First-principles data

* tetragonal TiZn2Sb [P4/mmm, #123]: PET-OMAD-S (machine-learned potential) cell volume per atom 17 Å³/atom
* Rb3ScAl2Sb3H3 [R3]: GAM cell volume per atom 30 Å³/atom
* V4In2CO [P-3m1]: PBEsol cell volume per atom 13 Å³/atom
* Si4Ge3C [Cm]: PBEsol cell volume per atom 18 Å³/atom
* Be2SSe [P-4m2], at 1.5 GPa: PET-OMat-S+D3(BJ) (machine-learned potential) cell volume per atom 15 Å³/atom
* rhombohedral Na7NbO6 [R3, #146]: PBEsol cell volume per atom 13 Å³/atom
* trigonal BaRuNiO6 [P312, #149]: PBEsol cell volume per atom 14 Å³/atom
* tetragonal Ba4Zr3O10 [I4/mmm, #139]: MACE-MPA-0 (machine-learned potential) cell volume per atom 16 Å³/atom
* Al2S2Se [Imm2]: LDA cell volume per atom 21 Å³/atom
* Mo3S3Se2Te [P3m1]: HSE06+D3(BJ) cell volume per atom 18 Å³/atom
* monoclinic Mg2HfO4 [C2/m, #12]: r²SCAN cell volume per atom 13 Å³/atom
* MnP-type IrSi [Pnma, #62]: PBEsol cell volume per atom 14 Å³/atom [measured: volume = 13.99 Å³/atom (diffraction)]
* orthorhombic K2VI3F [Immm, #71]: PET-OMat-S (machine-learned potential) cell volume per atom 34 Å³/atom
* hexagonal Ti2NbC2Si [P63mc, #186]: r²SCAN cell volume per atom 12 Å³/atom
* tetragonal Nb3C2 [P4/mbm, #127]: HSE06 cell volume per atom 12 Å³/atom
* monoclinic Pt4TeS3Se4 [Cm, #8]: r2SCAN+D3(BJ) cell volume per atom 21 Å³/atom
* zinc-blende ZnTe: PET-OMAD-S+D3(BJ) (machine-learned potential) cell volume per atom 27 Å³/atom [measured: volume = 28.22 Å³/atom (diffraction)]
* rhombohedral KRb2Cu3P2 [R-3m, #166]: HSE06 cell volume per atom 26 Å³/atom
* Sc2PbSb [R-3m]: HSE06 cell volume per atom 26 Å³/atom
* AgCuIn2 [Amm2]: PET-OMat-S (machine-learned potential) cell volume per atom 20 Å³/atom
* tetragonal YPtZnAl2 [I4mm, #107]: r2SCAN+SOC cell volume per atom 18 Å³/atom
* Bi2GeO5 [Cmc21], +2% biaxial strain in the (001) plane: PBEsol cell volume per atom 15 Å³/atom [measured: unstrained Bi2GeO5 (Cmc21): volume = 14.46 Å³/atom (diffraction)]
* CsBeSb [P-6m2]: r²SCAN cell volume per atom 32 Å³/atom
* hexagonal Ti6BP2 [P-62m, #189]: r2SCAN+rVV10 cell volume per atom 14 Å³/atom